Calculated properties

LDA run on BeCd4Se5 in I-4, tetragonal finished: hydrogenic donor binding energy = 10.7 meV, effective Bohr radius of a hydrogenic donor = 62.7 Å, static relative permittivity εr screening a point charge = 10.8
r2SCAN+U run on Na32Mn7O32C in P1, triclinic finished: formation energy = -1.72 eV/atom
r2SCAN+rVV10 run on Ti2HfO6 in C2/m, monoclinic finished: net spin moment = 0.00 μB per atom
GGA-PBEsol run on Zn3Mo in Pm-3m, cubic finished: incompressibility = 158 GPa
r²SCAN run on Ni3Co3Fe in R3, rhombohedral, (10-11) slab finished: E_surf = 2.67 J/m^2
r2SCAN+rVV10 run on USe2Cl2 in C2/m, monoclinic finished: net spin moment = 0.00 μB per atom
r2SCAN+U run on V4Ga2O9 in C2/c, monoclinic finished: formation energy = -2.38 eV/atom
r²SCAN run on GaNi4La2Ge3 in P-4m2, tetragonal finished: volume per atom = 17.1 Å³ per atom
r2SCAN+rVV10 run on ZnCd4Te5 in R3m, rhombohedral finished: formation energy = -0.51 eV/atom
r2SCAN+rVV10 run on HoAuTeS in P3m1 finished: theoretical density = 8.21 g/cm^3, signed distance to the hull of all other phases (positive above) = 234 meV per atom
r2SCAN+rVV10 run on D019 trititanium aluminide finished: elongation of the equilibrium crystal habit = 1.04, ECS flatness = 1, area fraction of the dominant facet family in the Wulff shape = 47 %, area-averaged γ of the equilibrium crystal shape (ECS) = 2.38 J/m^2, ΔEf (5 nm particle) = 0.009 eV/atom, equilibrium crystal shape (ECS) sphericity Ψ = 0.97
r²SCAN run on Sn6SiO8 in P63mc, hexagonal finished: single-particle level of the hole polaron measured from the VBM = 0.77 eV, stabilisation energy of the self-trapped hole relative to the delocalised hole = 0.534 eV
r2SCAN+rVV10 run on stibnite (antimony(III) sulfide) finished: volume per atom = 25.8 Å³ per atom; vs observed: volume = 24.30 Å³/atom (diffraction)
r2SCAN+rVV10 run on In2Te2S in R3m, rhombohedral finished: shear modulus = 11 GPa, elastic modulus (E) = 29 GPa
GGA-PBEsol run on GaFe2YC in Cmcm, orthorhombic finished: formation energy = -0.35 eV/atom
r²SCAN run on In5Cu2Zr4 in P2/m, monoclinic finished: net spin moment = 0.00 μB per atom
r²SCAN run on Gd3NSe3 in Pnma, orthorhombic finished: volume per atom = 23.9 Å³ per atom
r²SCAN run on LiGdS2 in R-3m, (0001) surface finished: valence band maximum below the vacuum level = 4.90 eV
LDA run on β-InSe in P63/mmc finished: theoretical density = 5.74 g/cm^3, signed distance to the hull of all other phases (positive above) = -20 meV per atom; vs observed: density = 5.55 g/cm³ (hexagonal)
r2SCAN+rVV10 run on Pt3PdAg2S8 in P2/m, monoclinic finished: volume per atom = 19.2 Å³ per atom
r²SCAN run on sodium indium double tungstate in P2/c, monoclinic finished: ε_elec from r2SCAN = 4.00
r2SCAN+rVV10 run on MoYC2 in Pnma, orthorhombic finished: theoretical density = 6.71 g/cm^3, signed distance to the hull of all other phases (positive above) = 23 meV per atom, energy of cohesion = 6.83 eV/atom, Fermi-level density of states = 0.33 per eV per atom
r²SCAN run on BiMg2N in P63/mmc, hexagonal, (10-12) slab (remark: perhaps lowered by a distortion) finished: E_surf = 0.80 J/m^2
r²SCAN run on Ti5NbC5 in C2/m finished: volume per atom = 11.3 Å³ per atom